First-principles data

According to r2SCAN meta-GGA, cubic Nb6NiRh [Pm-3] has a volume of 16.7 Å3/atom.

At the r2SCAN meta-GGA level, Fe2Ni3 [I4/mmm] shows a volume of 11.0 Å3/atom.

According to HSEsol, tetragonal Tl24SrHg7Br40 [I-4m2] has a volume of 32.0 Å3/atom.

At the r2SCAN meta-GGA level, hexagonal Dy3WO6(BO3) [P63] shows a volume of 11.8 Å3/atom.

According to r2SCAN+rVV10, In3Te2S2 [C2/m] has a volume of 26.2 Å3/atom.

At the r2SCAN+rVV10 level, monoclinic Ag2CdSiSe2S2 [C2] shows a volume of 23.4 Å3/atom.

According to r2SCAN meta-GGA, hexagonal LaAu4Zn6 [P-6m2] has a volume of 18.0 Å3/atom.

According to r2SCAN meta-GGA, tetragonal SrNiSi3 [I4mm] has a volume of 17.0 Å3/atom.

At the r2SCAN meta-GGA level, cubic TaNb6Ga [Pm-3] shows a volume of 17.8 Å3/atom.

According to r2SCAN+rVV10, rhombohedral Zn3In2Te6 [R3] has a volume of 31.6 Å3/atom.

At the r2SCAN+D4 level, monoclinic Zr(HF)(HNO3)15(XeF2)12(NO3)Xe3F7 [Cm] shows a volume of 14.7 Å3/atom.

At the HSE06+D3 level, tetragonal MgHgTe2 [I-42d] shows a volume of 32.8 Å3/atom.

At the r2SCAN meta-GGA level, orthorhombic Hg3CdSe4 [Pmn21] shows a volume of 29.4 Å3/atom.

At the r2SCAN meta-GGA level, Ca11(CN2)2N6 [P42/mnm] shows a volume of 16.3 Å3/atom.

At the r2SCAN meta-GGA level, cubic Ti3GaC4 [Pm-3m] shows a volume of 10.3 Å3/atom.

According to r2SCANh, orthorhombic Cu2MgSiSe4 [Pmn21] has a volume of 22.0 Å3/atom. Experiment gives Cu2MgSiSe4 (Pmn21) a volume of 21.98 Å³/atom (293 K, diffraction).

According to r2SCAN meta-GGA, orthorhombic Ca3Pd4Si4 [Immm] has a volume of 19.3 Å3/atom.

According to r2SCAN meta-GGA, Ba12La8Ti8TaNb7O60 [P3m1] has a volume of 13.4 Å3/atom.

According to r2SCAN meta-GGA, orthorhombic V6MnGe [Pmna] has a volume of 13.1 Å3/atom.

At the DFT (PBEsol) level, rhombohedral Zr5C4 [R-3m] shows a volume of 14.2 Å3/atom.

At the r2SCAN+U level, MgMn3O4 [Pm-3m] shows a volume of 10.6 Å3/atom.

According to r2SCAN meta-GGA, Mg2Pd10H [Cmm2] has a volume of 16.3 Å3/atom.

At the r2SCAN0 level, Ba16YZr7O32 [P4/mmm] shows a volume of 16.9 Å3/atom.

According to r2SCAN+U+rVV10, triclinic Cu8V7MoO32 [P1] has a volume of 10.8 Å3/atom.

At the r2SCAN meta-GGA level, Mg2AgGa3 [Cmcm] shows a volume of 18.2 Å3/atom.

At the r2SCAN meta-GGA level, La5Ni2Cu5 [C2/m] shows a volume of 22.3 Å3/atom.

At the r2SCAN meta-GGA level, LiBeP [P4/nmm] shows a volume of 13.0 Å3/atom. Measurements on it find a volume of 13.15 Å³/atom (diffraction).

At the r2SCAN meta-GGA level, Tb2PdO4 [Cmce] shows a volume of 13.3 Å3/atom.

At the r2SCAN meta-GGA level, trigonal Ru36B [P-3m1] (without spin polarization) shows a volume of 13.4 Å3/atom.

According to r2SCAN meta-GGA, orthorhombic Er3InS6 [Cmc21] has a volume of 22.9 Å3/atom.

At the r2SCAN meta-GGA level, cupromolybdite (Cu3Mo2O9) shows a volume of 13.9 Å3/atom. In experiments on it, the volume is 13.74 Å³/atom (diffraction).

At the HSE06+D3 level, 3R-GaSe shows a volume of 23.7 Å3/atom. Measurements on GaSe (P63/mmc) find a volume of 24.24 Å³/atom (diffraction).